We ran HSE06 on AsAu3Bi2H3La3 in R3 and found that its calculated lowest direct band-gap energy E_dir is 0.992 eV and its reciprocal of the direction-averaged inverse hole effective mass is 0.198 mₑ.

We ran TASK on InGaB2N4 in I-42m and found that its calculated lowest direct band-gap energy E_dir is 2.921 eV.

When BiGe2ScTe5 in P3m1 ((0001)-plane biaxial strain: -2%) is calculated with GW (G0W0 from PBEsol), the calculated lowest direct band-gap energy E_dir is 0.911 eV.

When Ga3Al3P4N2 in P3m1 is calculated with PBE0, the calculated lowest direct band-gap energy E_dir is 1.385 eV.

Experiment gives CuS2Sc (P3m1) a smallest direct gap of 2.3 eV (optical absorption). We ran HSE06 on CuS2Sc in R-3m and found that its calculated lowest direct band-gap energy E_dir is 3.225 eV and its reciprocal of the direction-averaged inverse hole effective mass is 0.470 mₑ.

When Pb3S4Sn in Cmmm is calculated with r2SCAN, the calculated lowest direct band-gap energy E_dir is 0.153 eV.

When Mg7S5Se2 in R-3m (-1.6% biaxial strain in the (0001) plane) is calculated with HSE06, the calculated lowest direct band-gap energy E_dir is 3.848 eV, the energy relative to the unstrained structure is 5.138 meV/atom and the average of the two in-plane principal stresses (tension taken as positive) is -2.859 GPa.

We ran HSE06+D3(BJ) on AlSb2Sc in P63mc and found that its calculated lowest direct band-gap energy E_dir is 1.202 eV.

When AgI3 in R-3m (1.5 GPa) is calculated with MS0, the calculated lowest direct band-gap energy E_dir is 0.220 eV.

When ordered MgSn0.5Si0.5N2 in I-42m (+1% [001] uniaxial strain, lateral dimensions fixed) is calculated with LAK, the calculated lowest direct band-gap energy E_dir is 2.578 eV.

When ordered W0.5Mo0.5AsBr in P3m1 is calculated with evGW0@PBEsol, the calculated lowest direct band-gap energy E_dir is 1.298 eV.

We ran HSE06 on Mg4S7Sn3 in Imm2 and found that its calculated lowest direct band-gap energy E_dir is 1.104 eV.

We ran r2SCAN on Mg6O8Ti in Fm-3m and found that its calculated lowest direct band-gap energy E_dir is 4.196 eV.

We ran TASK on Au3BrCl2Te6 in P1 (remark: doubtful: the gap is so narrow that the bands may be crossed or inverted) and found that its calculated lowest direct band-gap energy E_dir is 0.454 eV.

When O4SiZr in R-3m is calculated with optB86b-vdW, the calculated lowest direct band-gap energy E_dir is 1.536 eV.

We ran PBEsol on Mg2N3P in Cmc21 (+2.4% uniaxial deformation along [010]) and found that its calculated lowest direct band-gap energy E_dir is 4.226 eV.

We ran HSE06 on ordered InAs0.25Sb0.75 in I-42m (in the unit cell of Ga4AsSb3) and found that its calculated lowest direct band-gap energy E_dir is 1.232 eV.

When SiTe in C2 (+1% uniaxial deformation along [100]) is calculated with vdW-DF3-opt2, the calculated lowest direct band-gap energy E_dir is 0.475 eV.

We ran HSE06 on As4Ga3In3P2 in P3m1 ((11-20)-plane biaxial strain: +2.4%) and found that its calculated lowest direct band-gap energy E_dir is 0.429 eV.

We ran HSE06 on C10H14O4Pt in P-1 (+1% (001) biaxial strain, out-of-plane dimension fixed) and found that its calculated lowest direct band-gap energy E_dir is 3.671 eV.

We ran HSE06+D3(BJ) on C3S8 in P-1 (3 GPa) and found that its calculated lowest direct band-gap energy E_dir is 2.387 eV.

When Ca2PbI6 in P-31m is calculated with r2SCAN+D3(BJ), the calculated lowest direct band-gap energy E_dir is 3.708 eV.

We ran HISS on C3H5N9 in P-1 (+1% biaxial strain in the (001) plane) and found that its calculated lowest direct band-gap energy E_dir is 5.370 eV and its reciprocal of the direction-averaged inverse hole effective mass is 5.168 mₑ.

We ran PBEsol on CoLiSnTi in F-43m (in the unit cell of LiTiRhSn) and found that its calculated lowest direct band-gap energy E_dir is 1.342 eV.

When Mg3Cd2ZnSe6 in P3m1 (on the lattice of Mg3Cd2ZnS6) is calculated with AM05, the calculated lowest direct band-gap energy E_dir is 1.438 eV.

Experimentally, unstrained S3Sc2 (Fddd) has a band gap of 2.8 eV. When S3Sc2 in Fddd (-0.8% uniaxial deformation along [001]) is calculated with HSE06, the calculated lowest direct band-gap energy E_dir is 1.983 eV, the reciprocal of the direction-averaged inverse hole effective mass is 0.436 mₑ, the energy relative to the unstrained structure is 0.482 meV/atom and the uniaxial stress σ (positive in tension) is -0.906 GPa.

We ran HSE06 on Cu6TaVTe8 in P-4m2 (+2% biaxial strain in the (110) plane) and found that its calculated lowest direct band-gap energy E_dir is 1.649 eV, its reciprocal of the direction-averaged inverse hole effective mass is 0.436 mₑ, its energy relative to the unstrained structure is 3.096 meV/atom and its average of the two in-plane principal stresses (tension taken as positive) is 1.105 GPa.

In the lab, CO3Pb (Pnma) at ambient pressure shows a band gap of 4.4 eV. We ran HSE06 on CO3Pb in Pmmn (2 GPa) and found that its calculated lowest direct band-gap energy E_dir is 5.272 eV.

When H7N3O2Sn2 in P-1 is calculated with DD-PBE0, the calculated lowest direct band-gap energy E_dir is 5.141 eV.

We ran GW (G0W0 from HSE06) on scheelite O4SrW ([001]–[100] shear strain: +4.5%) and found that its calculated lowest direct band-gap energy E_dir is 7.115 eV.

When HgMgTe3Zn in Imm2 ([010]–[001] shear strain: +3.6%) is calculated with r2SCAN, the calculated lowest direct band-gap energy E_dir is 1.065 eV.

Measurements on C18H10Cl2O2S2 (P-1) find an optical gap of 2.08 eV (295 K, optical spectroscopy). We ran r2SCAN+D3(BJ) on C18H10Cl2O2S2 in P-1 and found that its calculated lowest direct band-gap energy E_dir is 1.432 eV.